Calculated properties

We ran Stillinger-Weber (force field) on trigonal CdHgZn2Se4 (space group No. 156) and found that its lowest optical phonon at the zone centre (negative if imaginary) is 41.20 cm⁻¹.
We ran LDA on a sheet of gallium telluride (GaTe) (in-plane εxx = εyy = +1.2%) (remark: without LO-TO splitting) and found that its top optical phonon is 292 cm-1.
We ran LDA on monoclinic GeBiSbTe4 (space group No. 3) (-2.4% isotropic strain within the (001) plane) and found that its energy relative to the unstrained cell is 6.028 meV/atom and its mean in-plane stress, positive in tension is -1.243 GPa.
When cubic LiPtGa2 (space group No. 225) is calculated with GGA-PBEsol, the lattice constant a is 6.105 Å, the density is 9.969 g/cm³ and the mean distance to the nearest neighbour is 2.643 Å. When it is measured, a = 6.055 Å (diffraction).
We ran GGA-PBE on Ge2C (space group P3m1) and found that its density of states within about 0.2 eV of the Fermi level is 0.220 states/eV per atom.
When monoclinic Na3MnCPO7 (space group No. 11) is calculated with PBE0, the net moment is 0.38 μB/atom.
We ran HSE on a sheet of C (+1.2% biaxial strain in its plane) (remark: doubtful) and found that its work function is 4.40 eV.
When hexagonal Rb3Bi is calculated with PET-MAD-S 1.6 (machine-learned potential), the energy of formation is -0.40 eV/atom.
When a sheet of HfS2 is calculated with r²SCAN, the mean electron mass is 0.46 m_e.
When rhombohedral bismuth scandate (BiScO3) (space group No. 167) is calculated with MACE-MPA-0 (machine-learned potential) (remark: without LO-TO splitting), the top optical phonon is 634 cm-1.
We ran r²SCAN on hexagonal ZrOs2 (space group No. 194) (+2.4% biaxial strain in (0001), no Poisson relaxation) and found that its mean distance to the nearest neighbour is 2.751 Å, its shortest distance from Zr to its first shell of neighbours is 3.090 Å and its longest distance from Zr to its first shell of neighbours is 3.279 Å.
When orthorhombic LaCoZn (space group No. 62) is calculated with GGA-PBE, the energy of formation is -0.20 eV/atom.
When trigonal Cu4ScGa3O8 (space group No. 164) is calculated with GGA-PBE (remark: doubtful), the hole mass (harmonic mean over directions) is 8.984 m_e.
When hexagonal HfMn5O6 (space group No. 174) is calculated with GGA-PBEsol (remark: not the ground state), the net moment is 1.63 μB/atom.
We ran GGA-PBE on trigonal InAl2N3 (space group No. 156) (+1% [11-20] uniaxial strain) (remark: without LO-TO splitting) and found that its top optical phonon is 760 cm-1.
We ran r²SCAN+D3(BJ)-ATM on rhombohedral SbGaSe2Te (space group No. 160) (remark: doubtful: so small a gap may close between the k-points) and found that its calculated band gap is 0.03 eV.